Calculated properties

* Cd2Zn2S3Se in P3m1: PBEsol volume 23 Å³/atom
* monoclinic Ba<sub>8</sub>CuAu<sub>3</sub> in C2/m: r²SCAN volume 42 Å³/atom
* tetragonal CaCrMnP<sub>2</sub> in I-4m2: PBEsol volume 15 Å³/atom
* trigonal GeSn<sub>2</sub> in P3m1: r2SCAN+SOC volume 31 Å³/atom
* antiperovskite Co<sub>3</sub>InN: SOGGA volume 11 Å³/atom
* TiRhCuGa in F-43m, -2.4% biaxial strain in the (111) plane: rMS-RPBEl volume 14 Å³/atom
* trigonal InGa<sub>2</sub>P<sub>3</sub> in P3m1, -1.6% biaxial strain parallel to (0001): PET-MAD-S 1.6+D3(BJ) (machine-learned potential) volume 21 Å³/atom
* SrSnSe2 in P4/mmm: MS0 volume 29 Å³/atom
* orthorhombic AgCu<sub>2</sub>PS<sub>4</sub> in Pmn2<sub>1</sub>: PBEsol+D3 volume 17 Å³/atom
* β-TeO<sub>3</sub>, +2.4% biaxial strain parallel to (0001): PET-OMat-S (machine-learned potential) volume 13 Å³/atom [observed: unstrained TeO3 (R-3c): volume 11.27 Å³/atom (diffraction)]
* tetragonal Pd<sub>2</sub>CuSn in I4/mmm, -4.5% biaxial strain parallel to (010): PBEsol volume 15 Å³/atom
* tetragonal CsMg<sub>4</sub>As<sub>3</sub> in P4/mmm: vdW-DF3-opt1 volume 26 Å³/atom
* rhombohedral SrAg<sub>2</sub>PbCl<sub>6</sub> in R-3: r²SCAN volume 29 Å³/atom
* monoclinic SrOCl in C2/m: HSE06+D3 volume 21 Å³/atom
* monoclinic Bi<sub>3</sub>Tl<sub>3</sub>Se<sub>2</sub>STe<sub>3</sub> in Cm: r²SCAN volume 32 Å³/atom
* trigonal BaCaAu<sub>2</sub>Ag<sub>2</sub> in P-3m1, 8 GPa: LDA volume 21 Å³/atom
* tetragonal B<sub>7</sub>N<sub>4</sub>P<sub>3</sub> in I-4m2: PET-OMAD-S (machine-learned potential) volume 8 Å³/atom
* monoclinic NiAuBi<sub>3</sub> in P2<sub>1</sub>/m: PBEsol volume 24 Å³/atom
* tetragonal TiSi<sub>2</sub>C<sub>3</sub> in I-4m2, under uniaxial strain of +0.75% in the [001] direction: MACE-MPA-0+D3(BJ) (machine-learned potential) volume 11 Å³/atom
* YAlO3 in Pnma, at 3 GPa: r²SCAN volume 10 Å³/atom [observed: YAlO3 (P63/mmc) at ambient pressure: volume 12.34 Å³/atom (diffraction)]
* NbP2 in C2/m, +1.2% uniaxial strain along [010]: PBEsol volume 16 Å³/atom
* tetragonal Mg<sub>2</sub>LaAg<sub>2</sub> in I4/mmm: HSE03 volume 24 Å³/atom
* ZrCu2In in Pmmm: r²SCAN volume 17 Å³/atom [observed: ZrCu2In (Fm-3m): volume 16.15 Å³/atom (diffraction)]
* rhombohedral BeCd<sub>2</sub>ZnTe<sub>4</sub> in R3m, +1% biaxial strain parallel to (0001): PET-OMAD-S (machine-learned potential) volume 30 Å³/atom
* rhombohedral TaAl<sub>4</sub> in R-3m: EAM (force field) (remark: doubtful: it relaxed to a cell whose proportions differ from the given one's by over 8%) volume 17 Å³/atom
* monoclinic Mg<sub>3</sub>Zn<sub>3</sub>S<sub>2</sub>Se<sub>4</sub> in Cm, under uniaxial strain of +1% in the [010] direction: MACE-MPA-0 (machine-learned potential) volume 24 Å³/atom
* monoclinic ScIn<sub>2</sub>YN<sub>4</sub> in C2/m: PBEsol volume 13 Å³/atom
* tetragonal Sc<sub>2</sub>FeCuCo<sub>4</sub>C<sub>2</sub> in I4/mmm, 4 GPa: r²SCAN volume 11 Å³/atom
* Cd2HgZnTe4 in Pm: r²SCAN volume 34 Å³/atom
* 1T-PtS2 in P-3m1, at 4.5 GPa: rev-vdW-DF2 volume 17 Å³/atom [observed: PtS2 (P-3m1) at ambient pressure: volume 18.26 Å³/atom (diffraction)]
* orthorhombic ordered Mg<sub>0.25</sub>Cd<sub>0.75</sub>Te in Amm2: LDA volume 33 Å³/atom
* hexagonal ScTeH in P-6m2: HSE06 volume 16 Å³/atom